First-principles data

When LiSm<sub>3</sub>SiTe<sub>3</sub>S<sub>4</sub> in P6<sub>3</sub> is calculated with r2SCAN, the ρ is 5.56 g/cm³ and the ΔE vs. competing phases is 30 meV/atom.
We ran r2SCAN on tetragonal germanium monophosphide and found that its atomic volume is 17.9 Å³/atom. As measured, GeP (C2/m) has a volume of 20.75 Å³/atom (90 K, diffraction).
When CrTiSbO6 in P2/c is calculated with PBEsol+U, the low-frequency dielectric constant is 26.1.
When Ti(NO<sub>3</sub>)<sub>4</sub> (titanium tetranitrate) in P2<sub>1</sub>/c is calculated with HSE06, the calculated smallest direct band-gap energy E<sub>g</sub>,dir is 4.72 eV.
When RbBaTiNbO<sub>6</sub> in P4mm is calculated with HSE06, the calculated smallest direct band-gap energy E<sub>g</sub>,dir is 2.68 eV and the bandgap calculated with spin–orbit coupling (SOC) is 2.13 eV.
We ran linear response in r2SCAN on LiSc2O3 in Immm (spin-orbit: if heavy) and found that its total EPC strength is 0.42.
We ran phonons alone in r2SCAN, at 300 K on Y2Zn15Al2 in R-3m and found that its r2SCAN electron mean free path at 300 K is 16.0 nm.
We ran r2SCAN on the (1 1 0) facet of YPd<sub>2</sub>B<sub>2</sub>C (yttrium palladium borocarbide) in I4/mmm and found that its surface energy γ is 1.51 J/m².